DFT results

[DFT (r2SCAN)] ordered Cu2ZnSi0.5Ge0.5S4 (C2, No. 5), +1% uniaxial strain along [010]: V/N = 18 Å3/atom
[DFT (r2SCAN)] Ba2FeCu3Ga10 (Cm, No. 8), at 5 GPa: density of states N(E) averaged over approximately E_F ± 0.4 eV = 0.343 states/eV per atom
[DFT (PBEsol)] AuSn2Bi (P2_1/m, No. 11): E_f = -0.1 eV/atom
[DFT (PBEsol)] Hf3B2N (P-3m1, No. 164), -2.4% uniaxial strain along [0001]: density of states N(E) averaged over approximately E_F ± 0.2 eV = 0.248 states/eV per atom, strain-induced change in total energy = 6.461 meV/atom, tension-positive uniaxial stress = -6.674 GPa
[hybrid DFT (HSE06)] LiMnAs (P4/nmm, No. 129) (remark: not the ground state; doubtful: the result may owe much to the strain of another method's geometry): magnetization M = 1.4 μB/atom
[AM05] FeTl3 (P4_2/mnm, No. 136) (remark: doubtful: it includes the strain energy of another functional's geometry): E_f = 0.3 eV/atom
[BEEF-vdW] La2Ni2O7 (Fd-3m, No. 227): ν_H = 0.306, polycrystalline longitudinal sound velocity = 6.247 km s⁻¹, shear sound speed (polycrystalline) = 3.305 km s⁻¹, Debye temperature derived from elastic moduli = 472.1 K
[r2SCAN+D3(BJ)] Sb2Se3 (P-3m1, No. 164): bulk modulus = 34 GPa; vs expt.: Sb2Se3 (Pnma): bulk modulus = 32.7 GPa (powder, pressure-volume equation of state)
[DFT (PBEsol)] TeSe3O (P1, No. 1), at 1 GPa: longest O bond length in the first coordination shell = 2.115 Å, relative change in volume ΔV/V_0 = -4.602 %
[EAM (force field)] Ti3Co13 (P-6m2, No. 187): frequency of the lowest Γ-point optical mode (negative values denote imaginary frequencies) = 87.21 cm⁻¹
[DFT (r2SCAN)] CrRuFe2P4 (Pm, No. 6): crystal density = 6.678 g cm⁻³, average nearest-neighbor distance = 2.261 Å, unit-cell parameter a = 5.283 Å, b = 3.095 Å, c-axis lattice parameter = 5.909 Å, conventional-cell β = 90.08 °
[rVV10] C52H62Si2 (P-1, No. 2), at 3 GPa (remark: doubtful: the cell isn't fully relaxed): V/N = 8 Å3/atom; vs expt.: C52H62Si2 (P-1) at ambient pressure: volume = 9.34 Å³/atom (123 K, diffraction)
[hybrid DFT (HSE06)] ZnNbVO6 (Cm, No. 8): crystal density = 4.797 g cm⁻³, average nearest-neighbor distance = 1.793 Å, unit-cell parameter a = 9.542 Å, b = 3.653 Å, c-axis lattice parameter = 6.553 Å, conventional-cell β = 112.3 °
[HLE17] KHS (Pmm2, No. 25) (remark: doubtful): hole conductivity effective mass (directional harmonic mean) = 1.296 mₑ
[DFT (r2SCAN)] MgTaCo2 (Fm-3m): magnetization M = 0.3 μB/atom
[DFT (r2SCAN)] Ta6FeAlGa (P-6), +1% uniaxial strain along [0001], other dimensions held: average nearest-neighbor distance = 2.621 Å, shortest bond length from Fe to its first coordination sphere = 2.464 Å, longest Fe bond length in the first coordination shell = 2.464 Å